Computed values

Crystal & Symmetry & System & experimental value & Functional & Result \\
\hline
PtAuAgZn & P4mm & Mn_Pt, 1 in 8 & - & HSE06 hybrid DFT & substitution energy 0.19 eV \\
SrCa₄Au₂ & - & (001)-oriented film, about 8 Å thick (on the ordered crystal's own axes), with Mg for the outermost Ca & - & DFT (PBEsol) & avg. NN distance rNN 2.899 Å; geometric thickness (center to center of the outermost atoms) 6.539 Å; substituent–host NN distance in the slab 2.641 Å \\
TiMnRuAl & F4̄3m & Mo_Mn, 1 in 8 & - & r2SCAN meta-GGA & density of states within about 0.4 eV of the Fermi energy 0.652 states/eV per atom; degree of spin polarisation around EF -28.36 %; maximum site-projected spin moment 3.628 Bohr magnetons \\
(100)-oriented CaRhSi surface & P4/nmm & 8.2 Å film & - & r2SCAN meta-GGA & density of states within about 0.2 eV of the Fermi energy 0.434 states/eV per atom \\
SiP & - & neutral Va_Si in a sheet, 64-atom cell & - & DFT-LDA & vacuum work function 5.57 eV \\
In2TeSe & P63mc & - & - & MACE-MPA-0+D3(BJ) (machine-learned potential) & G_VRH 10.68 GPa; Young's modulus (Voigt–Reuss–Hill average) 28.02 GPa; elastic tensor component C11 49.79 GPa; elastic tensor component C12 19.19 GPa; elastic tensor component C13 12.20 GPa; elastic tensor component C33 39.20 GPa \\
Zr₂RhPt₃Si₄ & P4̄m2 & neutral Va_Si (site 1 of 3), 40-atom cell & - & HSE06 hybrid DFT & density of states within about 0.4 eV of the Fermi energy 0.246 states/eV per atom \\
Ga₂Te₅ & I4/m & Pd_Ga, 1 in 8 & Ga2Te5 (I4/m): smallest direct gap 1.36 eV (film, optical absorption corrected for scattering) & HSE06 hybrid DFT & computed width of the largest electronic gap close to EF 0.956 eV; computed HOMO-LUMO gap 0.000 eV \\